Computed values

At the r2SCAN level, MgIn<sub>3</sub> (Pm-3m, #221) (remark: without LO-TO splitting) shows a highest zone-center phonon of 162 cm-1.
As measured, SnSe2 (P-3m1) has a volume of 25.73 Å³/atom (diffraction). At the PBEsol level, SnSe<sub>2</sub> (Pbca, #61) shows a volume of 28 Å³/atom.
Experimentally, TiO2 (Pbca) has a volume of 10.72 Å³/atom (diffraction). At the SevenNet-l3i5+D3(BJ) (machine-learned potential) level, brookite TiO2 (Pbca) shows a volume of 11 Å³/atom.
At the MS0 level, Ta<sub>2</sub>OsIr<sub>2</sub>NiZn<sub>2</sub> (P-4m2, #115) shows a volume of 14 Å³/atom.
According to LDA (VWN), Ge<sub>2</sub>HgS<sub>2</sub>Te (P-3m1, #164) (at a pressure of 4.5 GPa) has a density of states within about 0.2 eV of the Fermi level of 0.215 states/eV per atom.
According to PBEsol, RhIn<sub>3</sub> (P4<sub>2</sub>/mnm, #136) (at a pressure of 4 GPa) has a density of states within about 0.4 eV of the Fermi level of 0.279 states/eV per atom.
At the PBEsol level, PdCuSb<sub>4</sub> (P4/mmm, #123) shows a calculated band gap of 0.0 eV.
According to MACE-MPA-0 (machine-learned potential), Ba<sub>3</sub>Sc<sub>2</sub>ZrO<sub>9</sub> (P-3m1, #164) has a shear modulus (Hill average) of 54.26 GPa, a Young's modulus (Hill average) of 141.8 GPa, an elastic constant C11 of 191.2 GPa, an elastic constant C12 of 82.81 GPa, an elastic constant C13 of 92.92 GPa and an elastic constant C33 of 179.4 GPa.
According to MACE-MPA-0 (machine-learned potential), Mg<sub>2</sub>AlO<sub>4</sub> (I4/mmm, #139) has a volume of 10 Å³/atom.
According to LAK, ZrAu<sub>7</sub> (Fm-3m, #225) has a volume of 20 Å³/atom.
According to LDA, HfTaMo<sub>2</sub>Ge<sub>2</sub> (P4mm, #99) has a volume of 16 Å³/atom.
When unstrained BaB2O4 (R3c) is measured, the refractive index is 1.67 (single crystal). When unstrained BaB2O4 (β, R3c) is measured, the size of the birefringence is 0.1126 (single crystal). According to PBEsol, BaB<sub>2</sub>O<sub>4</sub> (R3c, #161) (uniaxial [0001] strain of -1%) has a lowest optical phonon at the zone centre (negative if imaginary) of 57.01 cm⁻¹, a mean electronic relative permittivity of 2.893, a long-wavelength refractive index (mean over directions) of 1.701 and a birefringence (extraordinary less ordinary index) of -0.134.